Calculated properties

RbNa3Pt2C4 (C2) by r2SCAN+rVV10 => bulk modulus 46 GPa
Co5Zr (P6/mmm) by DFT (PBE) => volume 13.0 Å³/atom
NbBaO2N (P4mm) by r2SCAN+rVV10 => density 6.37 g/cm³, energy above competing phases 27 meV/atom, cohesive energy 6.49 eV/atom
In2La4O9 (C2/m) by r2SCAN meta-GGA => density 6.66 g/cm³, cohesive energy 6.11 eV/atom
IrSr2LiO6 (I4/m) by DFT (PBE) => computed band gap 0.00 eV
L12 InLa3 (Pm-3m), compare: elements by RPBE => volume in RPBE 34.08 Å³ per atom, formation energy in RPBE -0.285 eV per atom, largest moment on an atom in RPBE 0.00 μB [observed: volume 32.88 Å³/atom (diffraction)]
Bi2Pb5O8 (P1) by r2SCAN+rVV10 => magnetic moment 0.00 μB/atom
La2NaCsO4 (P2_1) by r2SCAN+rVV10 => formation energy -2.80 eV/atom
Ni4ZnGeO8 (F-43m) by r2SCAN+U => computed band gap 0.00 eV
K3Nb3Si2O13 (P31c) by r2SCAN+rVV10 => formation energy -2.91 eV/atom
Sc3TiB4O12 (R32) by DFT (PBE) => density 3.38 g/cm³, energy above competing phases 100 meV/atom, cohesive energy 6.83 eV/atom
VCrLiCl6 (Fdd2) by DFT (PBE) => formation energy -1.34 eV/atom
CoLi2OSe (I4/mmm) by r2SCAN meta-GGA => largest altermagnetic splitting 0.31 eV, mean altermagnetic splitting 0.044 eV, lead of the best altermagnetic order over the best other 5.4 meV per magnetic atom
half-Heusler PdYSb by DFT (PBE) => volume 24.0 Å³/atom
CoICl (I2_12_12_1), double counting: following, kelvin: 600 by PBEsol+DMFT at 600 K with no U on the anions => magnetic ions' share of the states at the poorer edge of the gap by DMFT, taken as 0 if there is no gap or a wide band sets it 67 %
NiNaH3 (Pm-3m) by DFT (PBE) => magnetic moment 0.00 μB/atom
RbPt2S3 (R-3m) by r2SCAN+rVV10 => shear modulus 19 GPa, Young's modulus 49 GPa
AlInAu2Ca (P4/nmm) by r2SCAN meta-GGA => magnetic moment 0.00 μB/atom
Cs5I4Br (P4/mmm) by the RPA on the volume (on PBEsol's orbitals) => volume by the RPA 45.00 Å³ per atom
B20 NiSi by DFT (PBE) => shear modulus 42.7 GPa, Young's modulus 119 GPa [observed: NiSi (Pnma): Young's modulus 132 GPa (average for polycrystalline thin film)]
IrNbB (Pnma) by DFT (PBE) => density 12.91 g/cm³, cohesive energy 7.45 eV/atom, states at Fermi level 0.58 per eV per atom
Cs3LiPb4 (Cmcm) by DFT (PBE) => volume 44.5 Å³/atom
CaAg2GeS4 (Pmn21) by a fit to the RPA's screening (on r2SCAN's bands) => inverse range of the screening 1.24 Å⁻¹
GdHO (F-43m) by DFT (PBE) => magnetic moment 0.00 μB/atom